Computed values

tetragonal Sn₂MoO₄ (P4/nmm, No. 129) | r²SCAN+rVV10 | density: 6.24 g/cm³ | energy above competing phases: 276 meV/atom | cohesive energy: 4.96 eV/atom | states at Fermi level: 0.19 per eV per atom
orthorhombic InI₂ (Pnna, No. 52) | HSEsol | theoretical least direct gap: 2.29 eV | density: 4.86 g/cm³ | energy above competing phases: -14 meV/atom; vs measured: density 4.71 g/cm³ (298 K)
rhombohedral CuAl₃O₆ (R32, No. 155) | DFT-r2SCAN | net moment: 0.0 μB/atom
monoclinic KSrNi₂Ti₈N₁₂ (C2/m, No. 12) | DFT-r2SCAN (remark: the magnetic order is undecided) | largest atomic moment: 0.78 μB | magnetisation: 0.07 T | size of the spin polarisation at Fermi level: 50 % | lead of parallel spins over the best other order: 0.0 meV per magnetic atom
Ho2Cr2O7 (I41/a) | r²SCAN+U (remark: 4f moments left out) | net moment: 0.4 μB/atom
Mg2VO4 (Cm), compare: mixture | DFT (LDA) | volume in LDA: 9.99 Å³ per atom | formation energy in LDA: -2.775 eV per atom | largest moment on an atom in LDA: 0.77 μB
monoclinic Cu₂NiCl₆ (C2/m, No. 12) | r²SCAN+U | density: 3.36 g/cm³ | energy above competing phases: 26 meV/atom
rhombohedral Cu₃InO₆ (R-3m, No. 166) | DFT-r2SCAN | density: 6.35 g/cm³ | energy above competing phases: 128 meV/atom | cohesive energy: 3.92 eV/atom | states at Fermi level: 0.24 per eV per atom
4H-BaMnO₃ (P6₃/mmc, No. 194) | r²SCAN+U | energy of formation: -2.5 eV/atom
Sc3FeC4 (Immm) | DFT-r2SCAN | volume: 11 Å³/atom; vs measured: volume 11.16 Å³/atom (293 K, diffraction)
monoclinic Cs₄Cd₅PdS₈ (C2, No. 5) | r²SCAN+rVV10 | energy of formation: -0.9 eV/atom
rhombohedral CrAl₃C₃ (R3m, No. 160), j: 0.35, double counting: fixed, bands: r2scan, kelvin: 600 | r²SCAN+DMFT at 600 K with J = 0.35 eV and a fixed double counting | magnetic ions' share of the states at the poorer edge of the gap by DMFT, taken as 0 if there is no gap or a wide band sets it: 0.00 %
monoclinic CsTl₂Fe₃O₆ (P2₁, No. 4), transition: Néel | HSE06 fit to orders | Curie-Weiss temperature by the fit to orders in HSE06: -1420 K
CaMnAl2O6 (C2/m) | r²SCAN+U+rVV10 | largest atomic moment: 2.63 μB | magnetisation: 0.00 T | lead of parallel spins over the best other order: -1 meV per magnetic atom
cubic TaOs₃ (Pm-3m, No. 221) | DFT-r2SCAN | density: 20.94 g/cm³ | cohesive energy: 8.23 eV/atom | states at Fermi level: 0.966 per eV per atom
trigonal Ag₇Zn₇Fe₃GaO₃F₂₇ (P3, No. 143) | DFT-r2SCAN | bulk modulus: 99 GPa
Mg2Pd6Ag (P42/mnm) | r²SCAN+DMFT at 600 K with a fixed double counting | magnetic ions' share of the states at the poorer edge of the gap by DMFT, taken as 0 if there is no gap or a wide band sets it: 0.00 %
vaterite-type YBO₃ (C2/c, No. 15) | DFT-r2SCAN | bulk modulus: 176 GPa; vs measured: bulk modulus 164 GPa (monoclinic pseudo-vaterite, high-pressure powder XRD)
rhombohedral CdOI₂ (R3m, No. 160) | r²SCAN+rVV10 | energy of formation: -0.5 eV/atom
tetragonal MnO (P4/nmm, No. 129) | r²SCAN+U+rVV10 | volume: 12 Å³/atom; vs measured: MnO (Fm-3m): volume 10.97 Å³/atom (diffraction)
tetragonal MgAu (P4₂/mmc, No. 131), (001)-oriented surface | DFT-r2SCAN | surface energy: 1.0 J/m2
RuTeS (Pca21) | r²SCAN+rVV10 | volume: 18 Å³/atom
SrGa2As2O7 (R32) | DFT-r2SCAN | energy of formation: -2.0 eV/atom
orthorhombic Cu₃SF (P2₁2₁2₁, No. 19) | r²SCAN+rVV10 | density: 6.04 g/cm³ | energy above competing phases: 69 meV/atom | cohesive energy: 3.89 eV/atom